According to HSEsol, a slab model of the (001) surface of MnO2 (manganese oxide) (thickness: approx. 10 Å) (remark: not the ground state) has a maximum local spin moment of 2.775 μ_B. At the r2SCAN level, ZrP2S6 in P4_2/m shows a lattice parameter along the a axis of 6.801 Å and a unit cell dimension c of 9.548 Å. Experimentally, ZrP2S6 (P42/m) has a = 6.682, c = 9.489 Å (single crystal). At the r2SCAN level, BaNiGe2 (barium nickel germanide) in P2_1/m shows a calculated band gap of 0.0 eV. According to r2SCAN, a Sb-on-Bi substitution in Ba5Bi2P (barium bismuth phosphide) in P-1 (substitution level 1/8) has a lattice parameter along the a axis of 8.122 Å, a b-axis length of 9.273 Å, a unit cell dimension c of 10.34 Å, a mean dopant–neighbour distance over the 8 closest atoms of 3.668 Å and a change in cell volume per atom of -0.412 %. At the r2SCAN level, a neutral Co-on-Ir antisite in Sc-Ir-Co compound Sc4IrCo2 in R-3m (28-atom supercell, elemental reference states) shows an energy of formation of 1.9 eV. At the r2SCAN level, the Ba-Ga-Al compound BaGaAl in P4/nmm shows a lattice parameter along the a axis of 4.479 Å and a unit cell dimension c of 8.360 Å. According to PBEsol, the W-Ni compound WNi2 in P6/mmm has a Debye temperature from elastic wave velocities of 412.9 K. According to PBEsol, Mg2InPN4 in Pmn21 has a polycrystalline shear modulus in the Voigt-Reuss-Hill approximation of 77.76 GPa, a VRH Young's modulus of 199.4 GPa, a Poisson's ratio (Voigt–Reuss–Hill average) of 0.282, a longitudinal wave velocity of the polycrystalline aggregate of 7.660 km/s, a polycrystalline shear wave velocity of 4.221 km/s and a Debye temperature from elastic wave velocities of 613.3 K. According to HSE06, Y3Sc2InN6 (yttrium scandium indium nitride) in Pmm2 (remark: doubtful) has an electron band mass of 0.29 m_0. At the r2SCAN level, a neutral Cu interstitial defect in Ba2SrReO6 (barium strontium rhenium oxide) in C2/m (30-atom supercell, elemental reference states) (remark: doubtful: the cells may be in different spin or electronic states, so their differences needn't come from the stated change) shows an energy of formation of 2.7 eV. According to BLYP, a neutral vacant W site (site 1 of 3) in Ta-Nb-W compound TaNbW6 in P4/mmm (simulation box of 32 atoms) has an electronic density of states near the Fermi level (within about 0.4 eV) of 0.613 states/eV per atom. At the HSE06 level, the Pt-Au-Ag compound Pt2AuAg8 in C2/m shows an electronic density of states near the Fermi level (within about 0.4 eV) of 0.256 states/eV per atom. According to HISS, the (001) surface plane of NaScGe2O6 pyroxene (5.3 Å slab) has an ionisation energy of 7.8 eV. At the SG4 level, the Ti-Mo-Ir compound Ti3MoIr2 in Cmmm shows an electronic density of states near the Fermi level (within about 0.2 eV) of 0.433 states/eV per atom. At the HSE06 level, ZrCr2Al4 in I4/mmm (remark: doubtful: it includes the strain energy of another functional's geometry) shows an E_form of 0.0 eV atom⁻¹. At the r2SCAN level, a Sn-on-Al substitution (13-fold site) in Zr-Al compound Zr5Al4 in P6_3/mcm (substitution level 1/16) shows a lattice parameter along the a axis of 8.470 Å, a unit cell dimension c of 5.806 Å, a mean dopant–neighbour distance over the 13 closest atoms of 3.189 Å and a change in cell volume per atom of 0.954 %.